SevenNet-l3i5 (machine-learned potential) run on ordered Mg0.5Zn0.5Se [P3m1] finished: average volume per atom = 25.4 Å^3/atom
PBE+D4 run on Li2NaAs (lithium sodium arsenide) [Fm-3m] finished: average volume per atom = 16.3 Å^3/atom
MACE-MPA-0 (machine-learned potential) run on intermetallic MnFeRh2 [P4/mmm] finished: bulk modulus B = 190 GPa
r²SCAN run on PtSb (platinum antimonide) [Fm-3m] finished: E_f = -0.32 eV atom⁻¹ [experiment: PtSb (P63/mmc): formation enthalpy -105 kJ/mol (298.15 K, direct synthesis calorimetry)]
RPBE run on antiperovskite Mn3ZnC [Pm-3m] finished: magnetic moment per atom = 1.37 Bohr magnetons per atom [experiment: saturation moment per atom 0.942 μB (cubic perovskite, ferromagnetic cubic phase, extrapolated from 231 K)]
TPSS run on MgMnSSe [Pmm2] (remark: not the ground state) finished: calculated bandgap energy = 1.09 eV
LDA run on AgInAsI [R3m], -1.5% isotropic strain within the (11-20) plane finished: strain energy E_s = 3.233 meV/atom, average in-plane normal stress (+ tensile, − compressive) = -1.154 GPa
GGA-PBEsol run on potassium hexabromoselenate [Fm-3m], biaxially strained by +2.25% in the (001) plane, cell otherwise fixed finished: average nearest-neighbour interatomic distance = 2.823 Å, minimum distance from K to its nearest neighbors = 3.702 Å, maximum distance from K to its first-shell neighbors = 3.742 Å